Calculated properties

* Ca2Rh3IrGa4 (space group P-4m2): DFT (r2SCAN) plasma frequency 3.64 eV, rms Fermi velocity 5.24 ×10⁵ m/s, resistivity times mean free path 20.2 ×10⁻¹⁶ Ω m², lowest plasma frequency 2.57 eV, highest plasma frequency 4.07 eV, resistivity times mean free path along best axis 16.4 ×10⁻¹⁶ Ω m²
* monoclinic Sr-Mg-Ga compound Sr$_{3}$Mg$_{7}$Ga$_{4}$ (space group C2/m, #12): DFT (r2SCAN) (remark: metallic, and in good metals electrons carry most of the heat) electronic thermal conductivity by Wiedemann Franz at 300 K 19 W/(m K), bulk over shear modulus 1.49, longitudinal sound speed 4.69 km/s, transverse sound speed 2.79 km/s, mean sound speed 3.09 km/s, Debye temperature 314 K, minimum lattice thermal conductivity 0.67 W/(m K)
* Cd2(BO3)(OH)·H2O (space group P1): DFT (r2SCAN) energy above hull 46 meV/atom, cohesive energy 4.16 eV/atom, density 4.52 g/cm³
* AlB2-type HfB2 (space group P6/mmm): DFT (r2SCAN) formation energy -1.07 eV per atom [experimental value: formation enthalpy = -336.2 kJ/mol (hexagonal)]
* Ni2VTeSe2 (space group P21/m): r2SCAN+rVV10 volume 19.5 Å³ per atom
* hexagonal titanium rhodium germanide (TiRhGe) (space group P-62m, #189): DFT (r2SCAN) interband ε2 (3 eV) 18, interband ε2 (5 eV) 9.2
* orthorhombic yttrium gold selenide (YAuSe$_{2}$) (space group Ima2, #46): DFT (r2SCAN) shear modulus 26.3 GPa, Young's modulus 67.6 GPa, Poisson ratio 0.28, density 7.71 g/cm³, hydrostatic bulk modulus 48.0 GPa, universal anisotropy index 1.8
* MgPtNbO6 (space group P42nm): DFT (r2SCAN) nearest neighbours (Nb–O) 1.96 Å, nearest neighbours (Pt–O) 1.96 Å, nearest neighbours (Mg–O) 2.05 Å
* orthorhombic Eu-Ag compound EuAg (space group Pnma, #62): DFT (r2SCAN) elastic constant (C11) 46.0 GPa, elastic constant (C12) 31.2 GPa, elastic constant (C13) 23.5 GPa, elastic constant (C22) 57.2 GPa, elastic constant (C23) 30.6 GPa, elastic constant (C33) 55.2 GPa
* rhombohedral yttrium silver titanium sulfide (Y$_{3}$Ag$_{3}$TiS$_{8}$) (space group R-3m, #166): DFT (r2SCAN) distance to the next valence band 0.15 eV
* rhombohedral lead tantalum vanadium oxide (PbTa$_{2}$V$_{2}$O$_{11}$) (space group R-3m, #166): r2SCAN shifted to the HSE06 gap onset of direct absorption at 1 per μm 4.36 eV, theoretical onset above band gap 0.22 eV, onset of direct absorption at 10 per μm 4.75 eV, direct absorption at 589 nm 0.00 per μm, efficiency of an ideal solar cell 0.5 μm thick by direct absorption 0.0 %
* tetragonal Y-Pt-Cu compound YPt$_{6}$Cu (space group P4/mmm, #123): DFT (r2SCAN) states at Fermi level with spin-orbit coupling 0.92 per eV per atom, cohesive energy with spin-orbit coupling 5.39 eV/atom
* triclinic C$_{17}$H$_{13}$NOS$_{2}$ (space group P-1, #2): r2SCAN+rVV10 mean Bader charge (C) 0.07 e, mean Bader charge (H) 0.07 e, mean Bader charge (O) -1.21 e, mean Bader charge (N) -1.27 e, mean Bader charge (S) 0.22 e
* t-lithium iron dioxide (space group Pna2$_{1}$, #33): r2SCAN+U bulk over shear modulus 2.15, longitudinal sound speed 6.31 km/s, transverse sound speed 3.38 km/s, mean sound speed 3.77 km/s, Debye temperature 505 K, minimum lattice thermal conductivity 1.5 W/(m K) [experimental value: LiFeO2 (alloy, Fm-3m): Debye temperature = 592 K (calorimetric, T³ term of low-temperature heat capacity)]
* tetragonal chromium zirconium tin oxide (CrZrSnO$_{6}$) (space group P4$_{2}$nm, #102): r2SCAN+U shifted to the HSE06 gap theoretical onset above band gap 0.13 eV, onset of direct absorption at 10 per μm 2.39 eV, direct absorption at 589 nm 0.00 per μm, efficiency of an ideal solar cell 0.5 μm thick by direct absorption 14.6 %
* rhombohedral Ti-V-Ga compound Ti$_{3}$V$_{3}$Ga$_{2}$ (space group R32, #155): DFT (r2SCAN) states at the Fermi level 0.75 per eV per atom